Computed values

Q: What does r2SCAN meta-GGA give for CaFeO2 [P-421m]?
A: The volume per atom is 12.5 Å3/atom.
As measured, CaFeO2 (P4/mmm) has a volume of 12.69 Å³/atom (diffraction).

Q: What does r2SCAN meta-GGA give for Ag8H [No. 225] (spin-restricted)?
A: The volume per atom is 15.8 Å3/atom.

Q: What does HSE06 hybrid DFT give for HfMoN2 [No. 194]?
A: The volume per atom is 10.9 Å3/atom.

Task: estimate the r2SCAN meta-GGA result for YGa7N8 [No. 8].
Answer: volume per atom 12.2 Å3/atom

Q: What does r2SCAN meta-GGA give for Bi5AlGeO12 [No. 5]?
A: The volume per atom is 13.5 Å3/atom.

Q: What does r2SCAN meta-GGA give for cubic PbZrO3 [No. 221]?
A: The volume per atom is 14.4 Å3/atom.
In experiments on PbZrO3 (Pbam), the volume is 14.27 Å³/atom (100 K, diffraction).

Q: What does r2SCAN+rVV10 give for TaTe2Cl6 [P-1]?
A: The volume per atom is 28.2 Å3/atom.
Experimentally, it has a volume of 28.74 Å³/atom (diffraction).

Task: estimate the r2SCANh result for Zn8Ge4Si4BiP15 [No. 1].
Answer: volume per atom 19.9 Å3/atom

Q: What does r2SCAN meta-GGA give for Ba2MnGe2O7 [No. 113]?
A: The volume per atom is 16.7 Å3/atom.

Q: What does r2SCAN+rVV10 give for BeAl2SiN4 [No. 31] (spin-restricted)?
A: The volume per atom is 9.3 Å3/atom.

Task: estimate the HSE06 hybrid DFT result for La11ScGa20O48 [F222].
Answer: volume per atom 12.5 Å3/atom

Task: estimate the r2SCAN+rVV10 result for AgSbSe [No. 62].
Answer: volume per atom 28.9 Å3/atom

Q: What does r2SCAN meta-GGA give for MgTi4Co5 [No. 123]?
A: The volume per atom is 13.4 Å3/atom.

Task: estimate the r2SCANh result for Be16OSe8S7 [No. 121].
Answer: volume per atom 15.1 Å3/atom

Task: estimate the r2SCANh result for CuAu-ordered Ga0.5Al0.5As.
Answer: volume per atom 22.7 Å3/atom

Q: What does r2SCAN meta-GGA give for LiDyO2 [No. 62]?
A: The volume per atom is 12.4 Å3/atom.
Measurements on LiDyO2 (P21/c) find a volume of 13.18 Å³/atom (diffraction).

Task: estimate the r2SCANh result for Ga4SiO8 [C2/m].
Answer: volume per atom 10.4 Å3/atom

Task: estimate the r2SCAN meta-GGA result for YMnSi [No. 62].
Answer: volume per atom 19.2 Å3/atom

Task: estimate the HSE06 hybrid DFT result for CaFeSi2O6 [C2/c].
Answer: volume per atom 11.4 Å3/atom
Experimentally, it has a volume of 11.27 Å³/atom (diffraction).

Task: estimate the r2SCAN meta-GGA result for RbC8 [No. 70].
Answer: volume per atom 13.3 Å3/atom

Q: What does r2SCAN meta-GGA give for Mg8Ga4TiO16 [No. 2]?
A: The volume per atom is 10.1 Å3/atom.

Task: estimate the r2SCAN meta-GGA result for red bronze KMo3O9.
Answer: volume per atom 13.7 Å3/atom
Experimentally, it has a volume of 13.59 Å³/atom (diffraction).

Q: What does r2SCAN meta-GGA give for Ba12Sm4Co5Al3O30 [No. 1]?
A: The volume per atom is 15.3 Å3/atom.

Task: estimate the HSEsol result for Cs2CaTe2 [Ibam].
Answer: volume per atom 48.6 Å3/atom